First-principles data

Q: What does DFT-PBEsol give for AuCu3-type TmPt₃?
A: The formation energy is -1.08 eV per atom.
Experimentally, TmPt3 (Pm-3m) has a formation enthalpy of -364.4 kJ/mol (powder, direct synthesis calorimetry).